r²SCAN+rVV10 gives D022 TaPd3 (I4/mmm) a volume of 15.1 Å³ per atom. In the lab, it shows a volume of 15.01 Å³/atom (diffraction).